Crystal, Space group, System, measured, Functional, Remark, Result
intermetallic TiAgAl2, P4/mmm, -, -, DFT-LDA, -, density of electronic states g(E) within roughly 0.2 eV on either side of the Fermi level 0.477 states/eV per atom; average v_F 4.612 10⁵ m/s
Ru2Pt, C2/m, +6.75% shear strain between [001] and [010], -, DFT (PBEsol), -, density of electronic states g(E) within roughly 0.2 eV on either side of the Fermi level 0.931 states/eV per atom; strain-induced change in total energy 28.65 meV/atom; shearing stress 9.775 GPa
intermetallic WNb2, P-3m1, -, -, RPBE, -, density of electronic states g(E) within roughly 0.2 eV on either side of the Fermi level 0.948 states/eV per atom; average v_F 4.796 10⁵ m/s
CuBr2, P4/mmm, -, -, DFT-LDA, doubtful, density of electronic states g(E) within roughly 0.2 eV on either side of the Fermi level 0.585 states/eV per atom
MnP-type tungsten phosphide, Pnma, -, -, DFT (PBEsol), -, density of electronic states g(E) within roughly 0.2 eV on either side of the Fermi level 0.418 states/eV per atom
SrNbO3, Cmcm, -, -, AM05, -, density of electronic states g(E) within roughly 0.2 eV on either side of the Fermi level 0.335 states/eV per atom
CaMnBiBr (calcium manganese bismuth bromide), Pmm2, -, -, DFT-LDA, not the ground state; doubtful, density of electronic states g(E) within roughly 0.2 eV on either side of the Fermi level 0.206 states/eV per atom; spin polarization near the Fermi level -50.28 %
bcc nickel, -, -, "Ni (Fm-3m): ordered moment = 0.6 μB (for Ni, reduced to saturation at 0 K)", DFT (PBEsol), -, density of electronic states g(E) within roughly 0.2 eV on either side of the Fermi level 1.685 states/eV per atom; average v_F 2.662 10⁵ m/s; spin polarization near the Fermi level -58.15 %; largest atomic spin magnetic moment 0.522 Bohr magnetons
TaNb3C2N2, Cm, -, -, DFT-LDA, -, density of electronic states g(E) within roughly 0.2 eV on either side of the Fermi level 0.426 states/eV per atom
MoB, Cmcm, on the lattice of CrB, -, DFT (PBE), -, density of electronic states g(E) within roughly 0.2 eV on either side of the Fermi level 0.322 states/eV per atom; average v_F 7.557 10⁵ m/s
Ti3Pd3GeSi2, P-62m, -, -, SCAN, -, density of electronic states g(E) within roughly 0.2 eV on either side of the Fermi level 0.487 states/eV per atom
NbMoS4 (niobium molybdenum sulfide), P-6m2, -, -, r2SCAN+SOC, -, density of electronic states g(E) within roughly 0.2 eV on either side of the Fermi level 0.415 states/eV per atom
HfTiSe2Te2, P3m1, biaxially strained by -1% in the (0001) plane, -, r2SCAN meta-GGA, -, density of electronic states g(E) within roughly 0.2 eV on either side of the Fermi level 0.238 states/eV per atom
Co3Cu, P4/mmm, -, -, DFT-LDA, -, density of electronic states g(E) within roughly 0.2 eV on either side of the Fermi level 1.133 states/eV per atom; average v_F 2.818 10⁵ m/s; spin polarization near the Fermi level -72.08 %; largest atomic spin magnetic moment 1.607 Bohr magnetons
intermetallic LaNi2Sn2, I4/mmm, -, -, rev-vdW-DF2, -, density of electronic states g(E) within roughly 0.2 eV on either side of the Fermi level 0.806 states/eV per atom
SrCu4As2 (strontium copper arsenide), R-3m, -, -, DFT (PBEsol), -, density of electronic states g(E) within roughly 0.2 eV on either side of the Fermi level 0.241 states/eV per atom
NbTiN2 (niobium titanium nitride), R3m, -, -, r2SCAN+rVV10, -, density of electronic states g(E) within roughly 0.2 eV on either side of the Fermi level 0.512 states/eV per atom; average v_F 4.321 10⁵ m/s
intermetallic Mg2PdZn, P4/mmm, "+1% uniaxial deformation along [001], cell otherwise fixed", -, DFT (PBEsol), -, density of electronic states g(E) within roughly 0.2 eV on either side of the Fermi level 0.306 states/eV per atom
LiNbSe3 (lithium niobium selenide), R-3c, -, -, DFT (PBEsol), doubtful, density of electronic states g(E) within roughly 0.2 eV on either side of the Fermi level 0.162 states/eV per atom
intermetallic Mn2FeCo, Pmm2, -, -, DFT (PBE), doubtful, "density of electronic states g(E) within roughly 0.2 eV on either side of the Fermi level 1.176 states/eV per atom; average v_F 2.697 10⁵ m/s; directionally averaged bare plasma frequency 5.345 eV; bulk resistivity × MFP, directional mean 5.791 10⁻¹⁶ Ω m²"
MoReSe4 (molybdenum rhenium selenide), P-6m2, fixed MoReS4 cell, -, vdW-DF-C09, -, density of electronic states g(E) within roughly 0.2 eV on either side of the Fermi level 0.440 states/eV per atom
TaNbN (tantalum niobium nitride), Cm, -, -, LAK, -, density of electronic states g(E) within roughly 0.2 eV on either side of the Fermi level 0.334 states/eV per atom
FeB-type lanthanum monosilicide, -, at 4 gigapascals, -, PBE+D4, -, density of electronic states g(E) within roughly 0.2 eV on either side of the Fermi level 0.806 states/eV per atom
B1 zirconium carbide, -, biaxially strained by +1.6% in the (110) plane, -, DFT (PBE), -, density of electronic states g(E) within roughly 0.2 eV on either side of the Fermi level 0.155 states/eV per atom; average v_F 5.432 10⁵ m/s
PdNiSi2, P21/m, -, -, r2SCAN+rVV10, "doubtful: the k-mesh, or the interpolation on it, may be too coarse", density of electronic states g(E) within roughly 0.2 eV on either side of the Fermi level 0.305 states/eV per atom
MoReTe4, Cm, -, -, DFT-LDA, -, density of electronic states g(E) within roughly 0.2 eV on either side of the Fermi level 0.410 states/eV per atom
rock-salt indium antimonide, -, "+1% uniaxial deformation along [111], cell otherwise fixed", -, PW91, "doubtful: the k-mesh, or the interpolation on it, may be too coarse", density of electronic states g(E) within roughly 0.2 eV on either side of the Fermi level 0.629 states/eV per atom; average v_F 9.869 10⁵ m/s
intermetallic CoCuAl, Imma, at 12 gigapascals, -, WC, -, density of electronic states g(E) within roughly 0.2 eV on either side of the Fermi level 0.585 states/eV per atom; spin polarization near the Fermi level -38.13 %; largest atomic spin magnetic moment 0.842 Bohr magnetons
Na3SbAs2Cl2, Fmm2, at 3 gigapascals, -, DFT-LDA, -, density of electronic states g(E) within roughly 0.2 eV on either side of the Fermi level 0.348 states/eV per atom
HfZrTiN3 (hafnium zirconium titanium nitride), P3m1, -, -, DFT (PBEsol), -, density of electronic states g(E) within roughly 0.2 eV on either side of the Fermi level 0.350 states/eV per atom
InB3N3P, P3m1, -, -, r2SCAN+rVV10, -, density of electronic states g(E) within roughly 0.2 eV on either side of the Fermi level 0.238 states/eV per atom
Ta3Se4S2, -, isolated sheet, -, PW91, -, density of electronic states g(E) within roughly 0.2 eV on either side of the Fermi level 0.498 states/eV per atom